zircon-type yttrium vanadate, W_V, site fraction 1/6
functional: DFT-PBEsol
computed maximum gap around the Fermi energy: 2.985 eV
computed electronic gap between occupied and empty levels: 0.000 eV
experiment: undoped YVO4 (I41/amd): band gap 3.7 eV (phosphor host, Eu activated)

NbBr2I2 (#71), Cl_Br, site fraction 1/12
functional: HISS
computed maximum gap around the Fermi energy: 2.122 eV
computed electronic gap between occupied and empty levels: 2.122 eV

Ga8P3As5 (P2), neutral P-on-As antisite (site 2 of 3), 32-atom cell
functional: HISS
computed maximum gap around the Fermi energy: 2.327 eV
computed electronic gap between occupied and empty levels: 2.327 eV

Fr2PdH6 (Fm-3m), neutral H interstitial, 36-atom cell
functional: MS0
computed maximum gap around the Fermi energy: 2.834 eV
computed electronic gap between occupied and empty levels: 2.834 eV

monoclinic zirconium oxide, Ga_Zr, site fraction 1/8
functional: DD-RSH-CAM
remark: doubtful: the result may owe much to the strain of another method's geometry
computed maximum gap around the Fermi energy: 3.803 eV
computed electronic gap between occupied and empty levels: 2.201 eV
experiment: undoped ZrO2 (P21/c): band gap 5.5 eV

HfSnPtS6 (#156)
functional: r2SCANh
computed maximum gap around the Fermi energy: 1.645 eV
computed electronic gap between occupied and empty levels: 1.645 eV

molybdenum(IV) telluride, 2D form
functional: HSE12
computed maximum gap around the Fermi energy: 1.852 eV
computed electronic gap between occupied and empty levels: 1.852 eV

CsSnFBr2 (#2), neutral V_Br (site 1 of 2), 30 atoms/cell
functional: HISS
computed maximum gap around the Fermi energy: 2.092 eV
computed electronic gap between occupied and empty levels: 1.496 eV
net magnetic moment of the simulation cell (spin only): 1 Bohr magnetons
largest single-site spin moment (m_max): 0.096 Bohr magnetons

TiSnPt2Se8, vanadium-for-platinum substitution (site 1 of 2) in a sheet, site fraction 1/6
functional: HSE03
computed maximum gap around the Fermi energy: 0.889 eV
computed electronic gap between occupied and empty levels: 0.889 eV
net magnetic moment of the simulation cell (spin only): 1 Bohr magnetons
largest single-site spin moment (m_max): 1.275 Bohr magnetons

15R-zinc(II) sulfide (#160)
functional: B3PW91
computed maximum gap around the Fermi energy: 3.748 eV
computed electronic gap between occupied and empty levels: 3.748 eV
experiment: ZnS (phase not stated): band gap 3.54 eV (298 K)

TlMnAsI6 (#149), neutral I_i, 27 atoms/cell
functional: DFT-r2SCAN
computed maximum gap around the Fermi energy: 1.309 eV
computed electronic gap between occupied and empty levels: 0.434 eV

GaAl3As2Sb2 (#115), neutral Sb_Ga, 32 atoms/cell
functional: HSE12
computed maximum gap around the Fermi energy: 0.509 eV

delafossite copper(I) aluminate (#166), Fe_Al, site fraction 1/16
functional: DFT-PBEsol
computed maximum gap around the Fermi energy: 1.371 eV
computed electronic gap between occupied and empty levels: 0.301 eV

MgCdS2 (#156)
functional: PBEsol+D3
computed maximum gap around the Fermi energy: 1.886 eV
computed electronic gap between occupied and empty levels: 1.886 eV

GeSi7 (#31), neutral Si_Ge, 32 atoms/cell
functional: B1WC
computed maximum gap around the Fermi energy: 1.253 eV
computed electronic gap between occupied and empty levels: 1.253 eV

beta-MoSi2 (P6222)
functional: HISS
computed maximum gap around the Fermi energy: 0.648 eV
computed electronic gap between occupied and empty levels: 0.648 eV

MgLa2HfO6 (#14)
functional: r2SCAN+rVV10
computed maximum gap around the Fermi energy: 5.012 eV
computed electronic gap between occupied and empty levels: 5.012 eV

ferroelectric lithium metatantalate, vanadium-for-tantalum substitution, site fraction 1/14
functional: DFT-PBEsol
computed maximum gap around the Fermi energy: 2.813 eV
computed electronic gap between occupied and empty levels: 2.813 eV
experiment: undoped LiTaO3 (R3c): band gap 4.7 eV

rhombohedral UCdO4, Ga_Cd, site fraction 1/4
functional: DFT-r2SCAN
computed maximum gap around the Fermi energy: 1.699 eV
computed electronic gap between occupied and empty levels: 0.000 eV

SrPbHf2O6 (Amm2), Se substituting for O (site 4 of 4), 1 in 18
functional: SG4
computed maximum gap around the Fermi energy: 2.903 eV
computed electronic gap between occupied and empty levels: 2.903 eV

KP2BiSe6 (P21)
functional: DFT-HSE06
computed maximum gap around the Fermi energy: 2.654 eV
computed electronic gap between occupied and empty levels: 2.654 eV

Hf2Ti2S5Se3 (#156), vanadium-for-hafnium substitution (site 1 of 2), site fraction 1/8
functional: LC-ωPBE
computed maximum gap around the Fermi energy: 4.633 eV
computed electronic gap between occupied and empty levels: 4.633 eV
net magnetic moment of the simulation cell (spin only): 1 Bohr magnetons
largest single-site spin moment (m_max): 1.069 Bohr magnetons

kesterite CZGS
functional: DFT (LDA)
computed maximum gap around the Fermi energy: 0.554 eV
computed electronic gap between occupied and empty levels: 0.554 eV
experiment: band gap 2.11 eV (10 K, optical transmission)

Ga3AlAs2Sb2 (#5)
functional: DFT-HSE06
computed maximum gap around the Fermi energy: 1.296 eV
computed electronic gap between occupied and empty levels: 1.296 eV